Ti₄Mn₆AlGe [P3̄m1, trigonal] was studied in PBEsol, where its G equals 97 GPa and its Young's modulus equals 251 GPa.
Within r2SCAN, pyrochlore-type Sc₂Si₂O₇ is found to have a G of 165 GPa and a Young's modulus of 410 GPa. In experiments on Sc2Si2O7 (beta (type C), C2/m), the Young's modulus is 229 GPa (ceramic, 300 K, nanoindentation).
Within r²SCAN+U, Mg₃V₂O₅ [P2₁/m, monoclinic] is found to have a G of 120 GPa and a Young's modulus of 293 GPa.
BaLaGe₃ [I4̄2d, tetragonal] was studied in r2SCAN, where its G equals 26 GPa and its Young's modulus equals 67 GPa.
Mn₄Rh₂GaSi [P4̄m2, tetragonal] was studied in r2SCAN, where its G equals 73 GPa and its Young's modulus equals 188 GPa.
Within r2SCAN, MgNbO₃ [R3c, rhombohedral] is found to have a G of 85 GPa and a Young's modulus of 222 GPa.
Within r²SCAN+U, LuCoO₃ [P6₃cm, hexagonal] is found to have a G of 70 GPa and a Young's modulus of 186 GPa.
Within r2SCAN, GaAlN2 [P3m1] is found to have a G of 122 GPa and a Young's modulus of 306 GPa.
spinel Ni₃Se₄ was studied in r2SCAN, where its G equals 36 GPa and its Young's modulus equals 95 GPa.
Within r2SCAN, Mn₄Pd₃Pt [I4/mmm, tetragonal] is found to have a G of 78 GPa and a Young's modulus of 201 GPa.
Within r2SCAN, Al₅C₃N [P6₃mc, hexagonal] is found to have a G of 124 GPa and a Young's modulus of 300 GPa.
Within r2SCAN, ScMn₂Si [C2, monoclinic] is found to have a G of 75 GPa and a Young's modulus of 175 GPa.
Within r2SCAN, Ba3Nb3HO8 [C2/m] is found to have a G of 78 GPa and a Young's modulus of 200 GPa.
Mo₂(BO₃)F₃ [R32, rhombohedral] was studied in r2SCAN, where its G equals 50 GPa and its Young's modulus equals 133 GPa.
Within r2SCAN, TaNb₂C₃ [P6₃/mmc, hexagonal] (spin-restricted) is found to have a G of 216 GPa and a Young's modulus of 530 GPa.
Within r2SCAN, Ca3ScTiO6 [R-3c] is found to have a G of 70 GPa and a Young's modulus of 177 GPa.
Rb₄MnCl₆ [R3̄c, rhombohedral] was studied in r²SCAN+U+rVV10, where its G equals 12 GPa and its Young's modulus equals 29 GPa.
ZnP₄ [P2₁/c, monoclinic] was studied in LAK, where its G equals 39 GPa and its Young's modulus equals 96 GPa.
Within r2SCAN, TiMn₂GaC₂ [P6₃/mmc, hexagonal] is found to have a G of 116 GPa and a Young's modulus of 283 GPa.
CsNdTe₄ [P4/nbm, tetragonal] was studied in r²SCAN+rVV10, where its G equals 17 GPa and its Young's modulus equals 43 GPa.
Within r²SCAN+U, Sr₂TiReO₆ [Fm3̄m, cubic] is found to have a G of 105 GPa and a Young's modulus of 266 GPa.
WCr₂Be₄B₄ [I4/mmm, tetragonal] (spin-restricted) was studied in r2SCAN, where its G equals 201 GPa and its Young's modulus equals 476 GPa.
LiY₂O₂N [R3m, rhombohedral] was studied in r²SCAN+rVV10, where its G equals 49 GPa and its Young's modulus equals 129 GPa.
Co₃Pd₉Te₈ [R32, rhombohedral] was studied in r2SCAN, where its G equals 32 GPa and its Young's modulus equals 85 GPa.
Within r²SCAN+rVV10, Ba₂Mn₂Be₂As₂Te₃ [I4̄m2, tetragonal] is found to have a G of 31 GPa and a Young's modulus of 78 GPa.
Within r²SCAN+U, Sr₃ZnCoO₆ [R3̄c, rhombohedral] is found to have a G of 58 GPa and a Young's modulus of 150 GPa.
Within r2SCAN, SrN [C2/m, monoclinic] is found to have a G of 29 GPa and a Young's modulus of 74 GPa.
Within r2SCAN, YPdAs [Pnma, orthorhombic] is found to have a G of 55 GPa and a Young's modulus of 143 GPa.
Within r2SCAN, LiMnAs [P4/nmm, tetragonal] is found to have a G of 36 GPa and a Young's modulus of 87 GPa.
Within r²SCAN+rVV10, InGa₃Te₈Cl₁₂ [R32, rhombohedral] is found to have a G of 3 GPa and a Young's modulus of 7 GPa.
YCuS₂ [P2₁/c, monoclinic] was studied in r2SCAN, where its G equals 45 GPa and its Young's modulus equals 116 GPa.
Within r2SCAN, perovskite NaSbO₃ is found to have a G of 107 GPa and a Young's modulus of 259 GPa.